In2Ge2Ga2Te3Se3 (Amm2) | HISS | volume: 25.4 Å³/atom
KBrF₂ (P6₃/mmc) | BLYP | volume: 25.9 Å³/atom
RbCrS2 (R3m) | PET-OMat-S (machine-learned potential) | volume: 21.9 Å³/atom
NaCa₂BiO (P4/mmm) | GGA-PBEsol | volume: 21.4 Å³/atom
Na₃LuF₆ (R3) | HSE | volume: 14.6 Å³/atom
ZrSe₂ (R3̄m) | rVV10 | volume: 26.8 Å³/atom
RaCaPd2O6 (P3m1) | HSE | volume: 15.1 Å³/atom
AlGa₃SbAs₃ (Pm) | HSE | volume: 24.4 Å³/atom
TaW₄ (R3̄m), biaxial ε∥ = -1%, (112̄0) plane | GGA-PBEsol | volume: 15.8 Å³/atom
K₂BaMo₂O₈ (R3̄m), uniaxial strain ∥ [11̄00]: -2% | MACE-MPA-0+D3(BJ) (machine-learned potential) | volume: 17.7 Å³/atom
ordered Si₀.₅Sn₀.₅ (Imm2), under 2 GPa pressure | GFN1-xTB (tight binding) | volume: 27.7 Å³/atom
K2Li2TiSe4 (C222) | r2SCAN+D3(BJ)-ATM | volume: 26.3 Å³/atom
NaScCuAgCl₆ (R3) | r2SCAN+rVV10 | volume: 22.6 Å³/atom
InAl₅N₄As₂ (R3), biaxial ε∥ = +2.4%, (0001) plane | GGA-PBEsol | volume: 16.3 Å³/atom
Pt2AgGa (P4/mmm) | DFT-LDA | volume: 14.7 Å³/atom
TiNbS₃Se (Cm) | rVV10 | volume: 20.5 Å³/atom
SrPbSe₂ (P4/mmm) | DFT-LDA | volume: 28.1 Å³/atom
cinnabar-phase CdTe | HSE | volume: 31.4 Å³/atom; vs measured: CdTe (F-43m): volume = 34.01 Å³/atom (diffraction)
calcite-type GaBO3 (R-3c) | GGA-PBEsol | volume: 8.6 Å³/atom; vs measured: volume = 8.53 Å³/atom (100 K, diffraction)
AgRu₂ (I4/mcm) | r2SCAN+SOC | volume: 15.9 Å³/atom
ordered AlP₀.₄As₀.₆ (I4̄m2), under 6 GPa pressure | GFN1-xTB (tight binding) | volume: 20.0 Å³/atom
BaAuNiGa (R3m) | MACE-MPA-0 (machine-learned potential) | volume: 24.6 Å³/atom
ordered MgAl₂.₅In₀.₅ (C222) | TM | volume: 18.0 Å³/atom
Ta₄V₃ (P6/mmm) | HSE | volume: 16.1 Å³/atom